When La2CdO4 (I4/mmm) (at 4 GPa) is calculated with SevenNet-0 (machine-learned potential), the cell volume per atom is 15.4 Å³/atom. As measured, MnBi (P63/mmc) has a volume of 24.50 Å³/atom (diffraction). We ran DFT-PBE on MnBi (manganese bismuthide) (P6₃/mmc, hexagonal) (no spin) and found that its cell volume per atom is 19.6 Å³/atom. As measured, unstrained WSe2 (P63/mmc) has a highest zone-centre phonon of 310 cm⁻¹ (resonant Raman scattering). When 2H-WSe2 (P63/mmc) (-2.4% biaxial strain in the (0001) plane) is calculated with r2SCAN+D3(BJ)-ATM (remark: without LO-TO splitting), the maximum zone-center phonon frequency (no LO-TO splitting) is 317 1/cm. We ran DFT-PBE on CuZnO2 (P-4m2) (+3% biaxial strain in the (001) plane) and found that its DOS near E_F (about ±0.2 eV) is 0.666 states/eV per atom.